Calculated properties

- B19 MoPt: TM formation energy -0.33 eV/atom
- MgCdZnSnS4 in I-4: r2SCAN formation energy -0.85 eV/atom
- Al$_2$Ga$_2$Yb in I4/mmm: r2SCAN formation energy -0.47 eV/atom
- Ga4Sb3As7 in R3: r2SCAN formation energy -0.09 eV/atom
- Cd$_4$Fe$_5$Mn in P4/mmm: HSE06 (remark: doubtful: it includes the strain energy of another functional's geometry) formation energy 0.46 eV/atom
- AgCuIn$_8$Ni$_2$ in P422: r²SCAN+rVV10 formation energy -0.09 eV/atom
- Cd2AlIn3Se8 in R-3m: PBEsol+D3(BJ) (remark: doubtful: it includes the strain energy of another functional's geometry) formation energy -0.53 eV/atom
- AlBiS$_2$ in P2/c: r2SCAN formation energy -0.89 eV/atom
- CO$_2$ in Cmce: rev-vdW-DF2 formation energy -1.38 eV/atom
- GeHf$_2$SiV$_2$ in I4mm: HSE06 (remark: doubtful: it includes the strain energy of another functional's geometry) formation energy -0.79 eV/atom
- As$_2$GaIn in P3m1: vdW-DF2 formation energy -0.23 eV/atom
- Co$_4$Ga$_3$Sn in R-3m: AM05 (remark: doubtful: it includes the strain energy of another functional's geometry) formation energy -0.24 eV/atom
- As$_3$Ga$_3$In$_2$N$_3$Sb in P31m: MACE-MPA-0 (machine-learned potential) formation energy -0.01 eV/atom
- AlHfTa in P6$_3$/mmc: r2SCAN formation energy -0.29 eV/atom
- HfN$_2$TiZr in Cm: r2SCAN formation energy -1.68 eV/atom
- GaP$_2$Zr$_6$ in P-62m: r2SCAN formation energy -0.96 eV/atom
- MgSb2O6 in P-31m: r2SCAN formation energy -1.96 eV/atom; vs experimental value: MgSb2O6 (bystromite (tetragonal), P42/mnm): formation enthalpy -1743 kJ/mol (powder, 298.15 K, high-temperature oxide melt solution calorimetry)
- C$_2$H$_6$Cl$_5$TaSe in Cmc2$_1$: r²SCAN+rVV10 formation energy -0.78 eV/atom
- PtS$_6$SnV in Cm: OFR2 (remark: doubtful: it includes the strain energy of another functional's geometry) formation energy -0.61 eV/atom
- CoIrPtTi in F-43m: PBEsol formation energy -0.25 eV/atom
- GaIn$_6$Sr$_2$ in P-3m1: HSE06 formation energy -0.35 eV/atom
- C$_3$Ge$_4$PbSi$_6$ in Cm: MS1 (remark: doubtful: it includes the strain energy of another functional's geometry) formation energy 0.25 eV/atom
- NNbSn$_3$ in Pm-3m: MS0 formation energy 0.66 eV/atom
- W2Ir3Zn in P4/mmm: r2SCAN formation energy -0.32 eV/atom